## Ag2In (P6_3/mmc), under 10 GPa pressure
r2SCAN results
lattice parameter a: 4.643 Å
ρ_calc: 10.50 g/cm³
mean nearest-neighbour distance: 2.721 Å
mean radius of the first coordination shell around the silver site: 2.947 Å

## Si3C2Ge (Imm2), -3% biaxial strain in the (001) plane
PBEsol results
lattice parameter a: 3.031 Å
unit-cell edge length b: 9.940 Å
lattice parameter c: 4.951 Å
ρ_calc: 4.028 g/cm³
mean nearest-neighbour distance: 1.956 Å
shortest bond length from Ge to its first coordination sphere: 2.325 Å

## zinc-blende CuBr, [111] axis strained uniaxially by -1%
PBEsol results
lattice parameter a: 5.577 Å
ρ_calc: 5.494 g/cm³
mean nearest-neighbour distance: 2.414 Å
shortest bond length from Br to its first coordination sphere: 2.414 Å
maximum first-shell bond length around bromine: 2.418 Å
expt.: unstrained CuBr (F-43m): density 5.05 g/cm³; unstrained CuBr (cubic, F-43m): a = 5.68 Å

## Ti2HgN2 (P4mm), under 10 GPa pressure
PBEsol results
lattice parameter a: 3.819 Å
lattice parameter c: 5.010 Å
ρ_calc: 7.372 g/cm³
mean nearest-neighbour distance: 2.003 Å

## chalcopyrite MgSiN2 (I-42d), [001] axis strained uniaxially by -1.6%
PBE results
lattice parameter a: 4.656 Å
lattice parameter c: 7.952 Å
ρ_calc: 3.098 g/cm³
mean nearest-neighbour distance: 1.849 Å
shortest bond length from N to its first coordination sphere: 1.762 Å
maximum first-shell bond length around nitrogen: 1.762 Å
expt.: unstrained MgSiN2 (Pna21): density 3140 kg/m³ (ceramic, 300 K)

## baddeleyite (ZrO2), under 7.5 GPa pressure
PBEsol results
lattice parameter a: 5.020 Å
unit-cell edge length b: 5.216 Å
lattice parameter c: 5.125 Å
ρ_calc: 6.161 g/cm³
mean nearest-neighbour distance: 2.056 Å
mean distance d_avg of the 7 nearest atoms from the Zr site: 2.133 Å
expt.: ZrO2 (P21/c): a = 5.148, b = 5.203, c = 5.316 Å (on the paper's own axes); ZrO2 (baddeleyite, P21/c) at ambient pressure: density 5.7 g/cm³ (specific gravity)

## PdAuAg6 (P4/mmm)
r2SCAN results
lattice parameter a: 4.081 Å
lattice parameter c: 8.156 Å
ρ_calc: 11.62 g/cm³
mean nearest-neighbour distance: 2.868 Å
shortest bond length from Pd to its first coordination sphere: 2.862 Å
maximum first-shell bond length around palladium: 2.886 Å

## luzonite-type In3GaAs4 (P-43m)
PBEsol results
lattice parameter a: 5.983 Å
ρ_calc: 5.535 g/cm³
mean nearest-neighbour distance: 2.539 Å
shortest bond length from Ga to its first coordination sphere: 2.485 Å
maximum first-shell bond length around gallium: 2.485 Å

## Sn3Bi2 (Pn-3m)
PBEsol results
lattice parameter a: 7.205 Å
ρ_calc: 6.873 g/cm³
mean nearest-neighbour distance: 3.120 Å
shortest bond length from Bi to its first coordination sphere: 3.120 Å
maximum first-shell bond length around bismuth: 3.120 Å

## NaMgMnF6 (C2/c)
PBE+U results
lattice parameter a: 5.395 Å
unit-cell edge length b: 9.084 Å
lattice parameter c: 8.970 Å
lattice angle β of the conventional cell: 91.60 degrees

## Hf4AuAgAl6 (C2/m)
PBEsol results
lattice parameter a: 8.994 Å
unit-cell edge length b: 5.287 Å
lattice parameter c: 9.155 Å
ρ_calc: 9.578 g/cm³
mean nearest-neighbour distance: 2.759 Å
lattice angle β of the conventional cell: 109.9 degrees

## HfZrSe3Te (P3m1)
r2SCAN+D3(BJ) results
lattice parameter a: 3.815 Å
lattice parameter c: 12.68 Å
ρ_calc: 6.590 g/cm³
mean nearest-neighbour distance: 2.711 Å
shortest bond length from Se to its first coordination sphere: 2.650 Å
maximum first-shell bond length around selenium: 2.697 Å

## InGaAlN3 (Cm), biaxially strained by -1.5% in the (001) plane
PBEsol results
lattice parameter a: 11.88 Å
unit-cell edge length b: 3.211 Å
lattice parameter c: 7.856 Å
ρ_calc: 5.803 g/cm³
mean nearest-neighbour distance: 1.939 Å
shortest bond length from Ga to its first coordination sphere: 1.894 Å

## HfMoN2 (P-6m2), biaxially strained by +1% in the (0001) plane
PBEsol results
lattice parameter a: 3.005 Å
lattice parameter c: 5.468 Å
ρ_calc: 11.74 g/cm³
mean nearest-neighbour distance: 2.188 Å
shortest bond length from Mo to its first coordination sphere: 2.168 Å
maximum first-shell bond length around molybdenum: 2.168 Å

## SnSi3CGe3 (Cm), biaxially strained by +1% in the (100) plane
PBEsol results
lattice parameter a: 12.52 Å
unit-cell edge length b: 3.873 Å
lattice parameter c: 6.701 Å
ρ_calc: 4.491 g/cm³
mean nearest-neighbour distance: 2.196 Å
shortest bond length from Sn to its first coordination sphere: 2.311 Å

## Ga2AlN3 (Cmc2_1), biaxially strained by -2.4% in the (001) plane
PBEsol results
lattice parameter a: 3.082 Å
unit-cell edge length b: 16.00 Å
lattice parameter c: 5.188 Å
ρ_calc: 5.411 g/cm³
mean nearest-neighbour distance: 1.885 Å
shortest bond length from Al to its first coordination sphere: 1.860 Å

## KLaSi4 (Pmmm), biaxially strained by +1% in the (100) plane
PBE results
lattice parameter a: 3.954 Å
unit-cell edge length b: 4.724 Å
lattice parameter c: 7.481 Å
ρ_calc: 3.450 g/cm³
mean nearest-neighbour distance: 2.673 Å
shortest bond length from La to its first coordination sphere: 3.296 Å

## CdMnFe4O8 (F-43m)
PBE+U results
lattice parameter a: 8.734 Å

## Ca4Fe3C5 (C2/m)
PBE results
lattice parameter a: 11.30 Å
unit-cell edge length b: 3.681 Å
lattice parameter c: 9.980 Å
lattice angle β of the conventional cell: 111.9 degrees

## AuCuSn2 (P-3m1), biaxially strained by -1.6% in the (0001) plane
PBE results
lattice parameter a: 4.241 Å
lattice parameter c: 5.400 Å
ρ_calc: 9.831 g/cm³
mean nearest-neighbour distance: 2.719 Å
shortest bond length from Cu to its first coordination sphere: 2.700 Å
maximum first-shell bond length around copper: 2.737 Å
expt.: unstrained AuCuSn2 (P-3m1): a = 4.26, c = 5.269 Å (single crystal, X-ray diffraction)

## In2Te3 (Imm2), +3% uniaxial strain along [001]
PBE results
lattice parameter a: 4.442 Å
unit-cell edge length b: 13.32 Å
lattice parameter c: 6.578 Å
ρ_calc: 5.225 g/cm³
mean nearest-neighbour distance: 2.809 Å
shortest bond length from Te to its first coordination sphere: 2.767 Å
expt.: unstrained In2Te3 (β, F-43m): density 5.73 g/cm³ (300 K)

## Cs2PtI6 (Fm-3m), +1.6% biaxial strain in the (111) plane
r2SCAN results
lattice parameter a: 11.66 Å
ρ_calc: 5.127 g/cm³
mean nearest-neighbour distance: 3.010 Å
shortest bond length from Cs to its first coordination sphere: 4.083 Å
maximum first-shell bond length around cesium: 4.160 Å
(111) out-of-plane strain: -0.872 %
expt.: unstrained Cs2PtI6 (Fm-3m): a = 11.37 Å (powder)

## Si11C (Pm), biaxially strained by +0.5% in the (001) plane
r2SCAN results
lattice parameter a: 6.487 Å
unit-cell edge length b: 3.739 Å
lattice parameter c: 9.114 Å
ρ_calc: 2.411 g/cm³
mean nearest-neighbour distance: 2.206 Å
shortest bond length from Si to its first coordination sphere: 1.941 Å

## NiPt (P3m1), biaxially strained by +0.8% in the (11-20) plane
PBE results
lattice parameter a: 2.719 Å
lattice parameter c: 12.96 Å
ρ_calc: 15.35 g/cm³
mean nearest-neighbour distance: 2.583 Å
shortest bond length from Ni to its first coordination sphere: 2.466 Å
maximum first-shell bond length around nickel: 2.719 Å